Ca2PbF6 in P-3m1, No. 164, (10-10) face, 13.7 Å thick film by PBE0@PBE → electron affinity 1.20 eV
Sb2Se3 in Pnma, No. 62 by r2SCAN+rVV10 (remark: doubtful: it includes the strain energy of another functional's geometry) → energy of formation -0.28 eV/atom; vs lab value: formation enthalpy -128 kJ/mol (at 298.15 K, by direct synthesis calorimetry)
CuMgS2 in C2/m by DFT-PBEsol → lattice constant a 6.889 Å, lattice constant b 3.401 Å, lattice constant c 5.974 Å, density 3.735 g/cm³, mean distance to the nearest neighbour 2.362 Å, β of the conventional cell 105.1 °
GaSr3P3 in Cmce, No. 64 by DFT-PBEsol → lattice constant a 18.63 Å, lattice constant b 6.345 Å, lattice constant c 12.31 Å; vs lab value: a = 18.787, b = 6.387, c = 12.403 Å (200 K, diffraction, on the paper's own axes)
TaNbN in P31m, neutral B interstitial, 27-atom cell by LAK → density of states within about 0.4 eV of the Fermi level 0.410 states/eV per atom
CdI2-type PtSe2, neutral Se vacancy, Pt-rich limit, 27-atom supercell by PBE+D3(BJ) → defect formation energy 1.76 eV
Li2O in Fm-3m, No. 225, (111) face, 10.6 Å thick film by DFT-PBEsol → ionization energy 3.97 eV
GaCaGe in P6_3/mmc, No. 194 by DFT-PBEsol → lattice constant a 4.221 Å, lattice constant c 16.86 Å; vs lab value: a = 4.225, c = 17.315 Å (diffraction)
InN in F-43m, No. 216, (110) face, 3.5 Å thick film by DFT-PBEsol → electron affinity 4.34 eV; vs lab value: InN (P63mc): electron affinity 5.8 eV
VTiSi2 in Immm, No. 71 by DFT-PBEsol → lattice constant a 3.423 Å, lattice constant b 4.237 Å, lattice constant c 7.442 Å, density 4.769 g/cm³, mean distance to the nearest neighbour 2.521 Å, shortest distance between two atoms 2.514 Å
zinc-blende GaP in F-43m, No. 216 by SCAN → highest zone-centre vibration of the computed cell 373.4 cm⁻¹
GeSb in Fm-3m, No. 225, (001) face, 14.3 Å thick film by DFT (LDA) → calculated band gap 0.00 eV
vacancy-ordered double perovskite Cs2TeI6 by HSE06@PBE → calculated band gap 1.76 eV; vs lab value: optical gap 1.5 eV (powder, 300 K, UV-visible absorption onset)
Al2Ga2N3As in P3m1, No. 156 by DFT-PBE → density of states within about 0.4 eV of the Fermi level 0.128 states/eV per atom
YScGaAlN4 in P2/m by GW (G₀W₀@PBEsol) → calculated band gap 1.39 eV
tetragonal scheelite VBiO4, (001) face, 8.8 Å thick film by DFT-PBE → surface energy 0.34 J/m2
CrSiTe3 in R-3, No. 148, Ga replacing Si, substituted fraction x = 1/6 by PBE+D3(BJ) → substitution energy 0.05 eV
ZrNb2CN2 in I4/mmm by DFT-PBE → density of states within about 0.2 eV of the Fermi level 0.396 states/eV per atom
Cd6Mg2S3Se5 in Cm, No. 8 by DFT-PBE → lattice constant a 28.78 Å, lattice constant b 4.285 Å, lattice constant c 7.422 Å, density 4.559 g/cm³, mean distance to the nearest neighbour 2.578 Å, β of the conventional cell 104.9 °
TiHf2S6, neutral Hf vacancy in a sheet, 36-atom supercell by DFT-PBEsol → height between the outermost atoms 2.902 Å, mean outward shift of the defect site's first shell of neighbours -0.031 Å, largest shift of a host atom 0.095 Å
GeSi2N4 in P2_1/m, No. 11, neutral Si vacancy (site 1 of 2), 28-site supercell, all Δμ = 0 relative to the elemental phases by DFT-PBEsol → defect formation energy 11.85 eV
polar orthorhombic ZrO2, (010) face, 5.1 Å thick film by DFT (LDA) → electron affinity 4.11 eV; vs lab value: ZrO2 (phase not stated): electron affinity 2.4 eV
AgAuS in Cmcm, (100) surface, 4.5 Å film by WC → ionization energy 5.10 eV
LiAgCl2 in Pmn21, neutral Ag vacancy, under +0.5% of biaxial strain in the (001) plane, 32-atom cell by DFT-PBE → mean outward shift of the defect site's first shell of neighbours 0.035 Å, largest shift of a host atom 0.228 Å
Zn2Cd2S3Se in Pmm2, No. 25 by DFT (LDA) → lattice constant a 3.912 Å, lattice constant b 3.936 Å, lattice constant c 11.29 Å
Pb2Rh in I4/mcm, No. 140, (101) face, 8.9 Å thick film by DFT-PBEsol (remark: doubtful: it includes the strain energy of another functional's geometry) → surface energy 0.74 J/m2
RhPtNiAl3 in C2, Au substituting for Ni, 1 in 4 by DFT-PBE (remark: doubtful: it includes the strain energy of another functional's geometry) → substitution energy 0.71 eV
ZnSiO3 in C2/m, No. 12 by MACE-MPA-0 (machine-learned potential) → bulk modulus 166 GPa; vs lab value: ZnSiO3 (high-pressure P21/c clinopyroxene): bulk modulus 68 GPa (high-pressure phase, K0 referred to zero pressure)
β-ZrSi, (001) face, 9.4 Å thick film by DFT-PBE → work function 3.57 eV
In2CN in R-3m, No. 166, neutral C vacancy, 28-site supercell, all Δμ = 0 relative to the elemental phases by DFT-PBE → defect formation energy -3.43 eV
Cr2MoSi6 in C222, No. 21, neutral Cr vacancy, 36-site supercell, all Δμ = 0 relative to the elemental phases by DFT-PBEsol → defect formation energy 2.89 eV
Sb2Se2Te in R-3m, No. 166, 2D sheet, number of layers: 2 by revPBE+D3(BJ) → ionization energy 4.89 eV